| Formula | Space group | Case | Theory | Remark | Result | measured |
|---|---|---|---|---|---|---|
| tetragonal zinc orthotitanate | - | - | G0W0@r2SCAN | - | theoretical minimum direct G0W0 band gap without excitonic effects 4.57 eV | - |
| RaCr₂O₆ | C2/m, #12 | - | r2SCAN+U | - | mean atomic volume 15 Å^3/atom | - |
| Zr2NiCu | P21/m | - | DFT-r2SCAN | - | RMS Fermi velocity vF,rms 2.87 10⁵ m/s; ħω_p,a 2.25 eV; ħω_p,b 2.81 eV; ħω_p,c 2.85 eV | - |
| LuIn₂Sn | P4/mmm, #123 | - | DFT-r2SCAN | - | volumetric mass density 8.96 g cm⁻³; E_compound − E_competing phases 26 meV per atom; cohesive energy per atom 3.48 eV/atom; D(EF) 0.43 per eV per atom | - |
| CaGa₂H₂(0001) | P3̄m1, #164 | - | r2SCAN+rVV10 | - | vacuum work function 1.8 eV | - |
| Mg3BiSb | P3m1 | (0001) surface | DFT-r2SCAN | - | E_surf 0.4 J/m^2 | - |
| CuMnVO₄(010) | Cmcm, #63 | - | r2SCAN+U | - | ionization potential (IP) 6.3 eV | - |
| Dy₃GaTe₂ | Immm, #71 | - | DFT-r2SCAN | 4f moments left out | total magnetic moment per atom 0.0 μB per atom | - |
| MgZnSe₂ | P4̄m2, #115 | - | DFT-r2SCAN | - | total magnetic moment per atom 0.0 μB per atom | - |
| CsPrTa2O7 | P4/mmm | (001) surface | DFT-r2SCAN | 4f levels left out | ionization potential (IP) 4.2 eV | - |
| BiF₃ (bismuth trifluoride) | Pnma, #62 | no spin | r2SCAN+rVV10 | - | formation energy per atom -2.7 eV/atom | BiF3 (Pnma): formation enthalpy = -899.6 kJ/mol (solution calorimetry) |
| ThAu₂Si₂ | I4/mmm, #139 | - | DFT-r2SCAN | - | volumetric mass density 11.83 g cm⁻³; E_compound − E_competing phases 2 meV per atom; cohesive energy per atom 5.00 eV/atom; D(EF) 0.30 per eV per atom | - |
| SiTeS | P-1 | - | r2SCAN, without spin-orbit coupling, at 300 K | - | electron effective mass for density of states calculations 1.51 m0; hole density-of-states effective mass 3.27 m0 | - |
| AsTeSe | C2/m, #12 | - | r2SCAN+rVV10 | - | mean atomic volume 27 Å^3/atom | - |
| LaPrS3 | Pnma | - | r2SCAN+rVV10 | - | formation energy per atom -2.5 eV/atom | - |
| antifluorite magnesium germanide | - | - | DFT-r2SCAN | - | aa component of the lattice thermal conductivity tensor at room temperature (BTE with r2SCAN force constants) 10.14 W m-1 K-1; lattice thermal conductivity along the b axis at room temperature (BTE, r2SCAN) 10.14 W m-1 K-1; c-axis phonon thermal conductivity κph at room temperature (Boltzmann transport equation, r²SCAN meta-GGA) 10.14 W m-1 K-1; Λ at κ_cum/κL = 0.5 (r2SCAN phonon BTE, 300 K) 14.6 nm; average lattice thermal conductivity κL at room temperature without isotope scattering (Boltzmann transport equation, r2SCAN) 10.85 W m-1 K-1; 4-phonon to total scattering rate ratio for heat-carrying modes (phonon BTE, r2SCAN, 300 K) 8.0 % | thermal conductivity = 0.0628 W/(cm K), or 6.28 W/(m K), thermal conductivity = 6.6 W/(m K) (300 K) |
| Cd₂ZnTe₂Se | Cmc2₁, #36 | - | r2SCAN+rVV10 | - | total magnetic moment per atom 0.0 μB per atom | - |
| Cu₁₁Ta₆O₂₆ | P1̄, #2 | - | r2SCAN+U | - | shear elastic modulus 42 GPa; Young's modulus 108 GPa | - |
| ZrSBr | Pmmn, #59 | - | rev-vdW-DF2 | - | mean atomic volume 24 Å^3/atom | - |
| RbKP₃ | Fmmm, #69 | - | Boltzmann equation in r2SCAN | - | mean relative spectral width of the phonon modes at room temperature from Boltzmann transport theory at the r²SCAN level 26.62 % | - |
| Ho₃CoO₆ | Cmc2₁, #36 | - | DFT-r2SCAN | - | mean atomic volume 13 Å^3/atom | - |
| Ag₂SnTe₂Se(100) | Cmc2₁, #36 | - | r2SCAN+rVV10 | - | ionization potential (IP) 5.1 eV | - |
| Li₂Ca₂Ge₅O₁₃ | P1̄, #2 | - | Boltzmann equation in r2SCAN | - | wave-like tunneling fraction of the lattice thermal conductivity at room temperature from the Boltzmann transport equation with r2SCAN 51.00 %; κL,max/κL,min at room temperature (r2SCAN, BTE) 1.55; smallest principal value of the lattice thermal conductivity tensor at room temperature from the Boltzmann transport equation with r²SCAN 1.10 W m-1 K-1; mean relative spectral width of the phonon modes at room temperature from Boltzmann transport theory at the r²SCAN level 5.80 %; lattice thermal conductivity (κxx + κyy + κzz)/3 at room temperature in r2SCAN 1.4 W m-1 K-1 | - |
| Cs₂BeO₂ | P2₁/c, #14 | - | r2SCAN+rVV10 | - | shear elastic modulus 8 GPa; Young's modulus 22 GPa | - |
| NaTlO2 | R-3m | no spin | r2SCAN+U | - | volumetric mass density 8.02 g cm⁻³ | - |
| CaTe₂O₅(100) | P2₁/c, #14 | - | DFT-r2SCAN | - | E_surf 0.3 J/m^2 | - |
| TbMgPd | P6̄2m, #189 | - | DFT-r2SCAN | - | second-highest principal plasma energy divided by the highest 0.69; fraction of incident solar radiation absorbed by a flat surface 35 %; daylight transmittance at a film thickness of 10 nm 33 %; localized surface plasmon resonance quality factor −ε1/ε2 at 633 nm 0.54; 633 nm reflectivity 63 %; ΔR between polarizations at 633 nm 1 points | - |
| YCuS₂ | Pnma, #62 | - | strained cells' stresses (r2SCAN) | - | P-wave modulus (AMSET input) 120 GPa | - |
| CuMn₂(PO₄)₂ | P1̄, #2 | - | r2SCAN+U | - | formation energy per atom -2.2 eV/atom | - |
| La₂Rh₃Bi₂(001) | Pmmn, #59 | - | r2SCAN+rVV10 | - | vacuum work function 3.8 eV | - |
| ZrWO₄ | I4₁/amd, #141 | - | r2SCAN+U | - | phonon mean free path at 50% cumulative lattice thermal conductivity at room temperature (BTE, r2SCAN+U) 30.3 nm; four-phonon scattering fraction for heat-carrying modes at room temperature from the Boltzmann transport equation with r2SCAN+U 3.7 % | - |
| La₃BiO₇ | Cmcm, #63 | - | DFT-r2SCAN | - | formation energy per atom -2.9 eV/atom | - |